Crystal & Symmetry & Case & measured & Theory & Remark & Result \\
\hline
HfZr$_{3}$Ti$_{2}$Ni$_{2}$ & I4mm, no. 107 & - & - & PET-OMat-S (machine-learned potential) & - & transverse sound velocity v$_{t}$ of the polycrystalline aggregate 2.221 km s⁻¹; elastic-constant Debye temperature T$_{D}$ 283.3 K \\
hexagonal tantalum heminitride & P-31m, no. 162 & Ru-for-Ta substitution, 1 in 18 & - & HSE06 hybrid DFT & - & substitutional energy 2.12 eV \\
(100)-oriented CaZn$_{2}$GaAl surface & I-4m2, no. 119 & 8.1 Å film & - & HSE06 hybrid DFT & doubtful & work function Φ 3.86 eV \\
Pt3SeS5 & - & Sb substituting for Pt (next to 6 S) in a sheet, 1 in 9 & - & rev-vdW-DF2 & - & total magnetic moment per cell 0.997 μB; largest on-site spin moment 0.102 μB \\
CsScS2 & P63/mmc & (11-20) surface, 3.8 Å film & - & SOGGA & - & CBM depth below vacuum 2.13 eV \\
SnGe5 & P63mc & Bi substituting for Ge (site 4 of 5), 1 in 40 & - & MACE-MPA-0 (machine-learned potential) & - & substitutional energy 0.61 eV \\
Ta$_{2}$WMoN$_{4}$ & P2/m, no. 10 & - & - & BEEF-vdW & - & mean density of states in a window of roughly ±0.4 eV centred on E$_{F}$ 0.398 states/eV per atom \\
(11-20)-oriented CoPt$_{2}$Ni surface & R-3m, no. 166 & 12.0 Å film & - & GGA-PBEsol & - & net magnetic moment μ 0.82 μB per atom \\
(100)-oriented InPS$_{2}$Se$_{2}$ surface & C2, no. 5 & 14.7 Å film & - & GGA-PBEsol & - & average distance from each atom to its closest neighbor 2.183 Å; film thickness measured between the outermost atomic centers 14.36 Å; minimum nearest-neighbour distance 2.040 Å \\
Sr$_{10}$Si$_{10}$O & C2/m, no. 12 & neutral missing Si atom (6-fold site), 42-atom cell & - & HSEsol & - & mean density of states in a window of roughly ±0.4 eV centred on E$_{F}$ 0.233 states/eV per atom \\
Rb$_{2}$LiDyBr$_{6}$ & P4/mmm, no. 123 & - & - & r²SCANh & - & net magnetic moment μ 0.50 μB per atom \\
Ba$_{8}$Pt$_{2}$Pd$_{3}$ & C2/m, no. 12 & neutral Pt-on-Pd antisite defect (site 2 of 2), 26-atom cell, from the pure elements & - & GGA-PBEsol & - & ΔE$_{f}$ -0.56 eV \\
TaWAu & - & slab cut parallel to the (100) plane, about 8 Å thick, with Ag for the outermost Au & - & HISS & - & work function Φ 4.05 eV \\
Sn$_{2}$Ge$_{4}$TeS$_{5}$ & Pm, no. 6 & - & - & r2SCAN meta-GGA & doubtful: it includes the strain energy of another functional's geometry & ΔE$_{f}$ -0.23 eV per atom \\
SrMn$_{2}$F$_{6}$ & C2/m, no. 12 & Zn-for-Mn substitution, 1 in 8 & - & AM05 & not the ground state & theoretical widest DOS gap near the Fermi level E$_{F}$ 2.081 eV; theoretical HOMO-LUMO gap 2.081 eV \\
tetradymite-type Sb$_{2}$SeTe$_{2}$ & - & Mn-for-Sb substitution, 1 in 14 & undoped Sb2SeTe2 (R-3m): band gap = 0.34 eV (296 K, optical transmission) & M06-SX & doubtful: the moment doesn't fit the electron count, so bands are partly filled on this k-mesh & theoretical widest DOS gap near the Fermi level E$_{F}$ 0.496 eV; theoretical HOMO-LUMO gap 0.000 eV; total magnetic moment per cell 4.25 μB; largest on-site spin moment 4.452 μB \\
Ir4Cu & I4/m & - & - & HSEsol & - & mean density of states in a window of roughly ±0.4 eV centred on E$_{F}$ 0.619 states/eV per atom; G$_{VRH}$ 195.9 GPa; VRH Young's modulus 497.9 GPa; elastic stiffness c11 577.8 GPa; elastic stiffness c12 252.5 GPa; elastic stiffness c13 259.0 GPa \\
Co2FeSi & Fm-3m & - & a = 5.64 Å (Heusler) & r2SCAN meta-GGA & - & a-axis lattice constant 5.600 Å \\
ordered Si$_{0.5}$Ge$_{0.3}$Sn$_{0.2}$ & Cm, no. 8 & - & - & PET-OMAD-S (machine-learned potential) & - & G$_{VRH}$ 35.98 GPa; VRH Young's modulus 91.62 GPa; isotropic Poisson ratio (VRH) 0.273; theoretical Vickers hardness (H$_{v}$, empirical model) 5.434 GPa; v$_{L}$ (polycrystal) 5.209 km s⁻¹; transverse sound velocity v$_{t}$ of the polycrystalline aggregate 2.911 km s⁻¹ \\
(110)-oriented Ba$_{2}$ZnIn surface & Fm-3m, no. 225 & 8.7 Å film & - & GGA-PBEsol & - & mean density of states in a window of roughly ±0.2 eV centred on E$_{F}$ 0.916 states/eV per atom \\
Al2SbBi & I-42d & - & - & SevenNet-l3i5 (machine-learned potential) & - & ΔE$_{f}$ -0.04 eV per atom \\
Hf$_{4}$Pd$_{2}$AgAu$_{5}$ & I4mm, no. 107 & - & - & GGA-PBEsol & - & ΔE$_{f}$ -0.68 eV per atom \\
(11-20)-oriented ordered MgSe$_{0.5}$Te$_{0.5}$ surface & R-3m, no. 166 & 10.0 Å film & - & r2SCAN meta-GGA & - & theoretical lowest direct bandgap 0.980 eV \\
AgPb$_{2}$ClBr$_{4}$ & C2/m, no. 12 & Bi-for-Pb substitution, 1 in 6 & - & DD-RSH-CAM & - & theoretical widest DOS gap near the Fermi level E$_{F}$ 2.091 eV; theoretical HOMO-LUMO gap 2.091 eV; total magnetic moment per cell 1 μB; largest on-site spin moment 0.442 μB \\
Au4In5Sn3 & Cm & Al substituting for In (site 3 of 5), 1 in 15 & - & r2SCAN meta-GGA & - & substitutional energy 0.06 eV \\
Cu3Ag3Sn2Sb2 & Pm & - & - & r2SCAN meta-GGA & - & volume per atom 19.6 Å³/atom \\
Ag$_{5}$ZnP & P4/mmm, no. 123 & - & - & HSE12s & - & volume per atom 18.0 Å³/atom \\
CoAl$_{3}$ & P6$_{3}$/mmc, no. 194 & - & - & r2SCAN meta-GGA & - & mean density of states in a window of roughly ±0.2 eV centred on E$_{F}$ 0.175 states/eV per atom \\
Sc$_{10}$Ga$_{3}$Sb$_{3}$ & P-62m, no. 189 & neutral Ga-on-Sb antisite defect, 32-atom cell & - & r²SCAN+SOC & - & mean density of states in a window of roughly ±0.4 eV centred on E$_{F}$ 0.684 states/eV per atom \\
2H-tantalum(IV) selenide & - & Sc-for-Ta substitution, 1 in 8 & - & r²SCAN+D3(BJ) & doubtful: the cells may differ in a second way, such as a distortion that only some of them made, so their differences needn't come from the stated change & mean density of states in a window of roughly ±0.4 eV centred on E$_{F}$ 0.439 states/eV per atom \\
(11-20)-oriented BaLa$_{3}$ surface & R-3m, no. 166 & 11.2 Å film & - & AM05 & - & E$_{surf}$ 0.87 J m⁻² \\
MgGaAlS3Se & Cm & - & - & GGA-PBEsol & - & optical absorption threshold at 10 per micron 3.229 eV; reflectivity at 589 nm 21.58 %; refractive index at 589 nm 2.735; optical constant k at λ = 589 nm 0.006; refractive index at 193 nm 2.290; optical constant k at λ = 193 nm 2.014 \\